First-principles data

Calculations on WZ InP with GFN1-xTB (tight binding) yield a B$_{0}$ of 68 GPa. Experimentally, InP (F-43m) has a bulk modulus of 71 GPa (from measured elastic constants).
Calculations on Sn$_{2}$BrI$_{3}$ in P3m1, no. 156 with DFT-LDA yield a theoretical bandgap of 1.58 eV.
With DFT (PBEsol), we obtain for Cu$_{5}$Ag$_{2}$Mn$_{3}$ in P4/mmm, no. 123 (remark: doubtful) a ρ$_{calc}$ of 8.780 g/cm³.
With r2SCAN+rVV10, we obtain for W$_{4}$S$_{2}$Se$_{3}$Te$_{3}$ in P3m1, no. 156 a lowest optical-branch frequency at the BZ center (negative for an imaginary mode) of 14.63 cm-1.
Calculations on RhCo in R-3m with DFT (PBEsol) yield a ρ$_{calc}$ of 11.00 g/cm³, a mean NN distance of 2.569 Å, a unit-cell parameter a of 2.602 Å, a c of 12.50 Å and a closest interatomic contact involving rhodium of 2.569 Å.
Calculations on HfAl in P-6m2 with PET-OMat-S (machine-learned potential) yield a mean atomic volume of 19.6 Å³ per atom.
With PBE+U, we obtain for VTaNa$_{2}$O$_{6}$ in P4/mmm, no. 123 a unit-cell parameter a of 3.903 Å and a c of 7.736 Å.
With DFT (PBEsol), we obtain for Ni$_{3}$CoSi$_{8}$ in Pm$\bar{3}$m, no. 221 (-1.5% biaxial strain in the (001) plane) a ρ$_{calc}$ of 5.035 g/cm³, a mean NN distance of 2.298 Å, a minimum first-shell coordination distance d$_{min}$ of Ni of 2.313 Å, a maximum distance from Ni to its first-shell neighbors of 2.316 Å and an ε$_{⊥}$ (normal to the (001) plane) of 1.712 %.
Calculations on Cs3SbAsCl9 in P3m1 with TPSS yield a m$_{e}$* of 0.81 m₀.
With LAK, we obtain for GaFe$_{3}$N in Pm$\bar{3}$m, no. 221 (remark: doubtful: a missing or small moment may come from starting with too little spin, or none) a mean atomic volume of 10.5 Å³ per atom.
With WC, we obtain for BSb in F-43m a theoretical bandgap of 0.69 eV.
Calculations on MgZn4Se5 in R3m (on the lattice of CdZn4Se5) with DFT (PBE) yield a theoretical lowest direct band-gap energy E$_{dir}$ of 1.382 eV.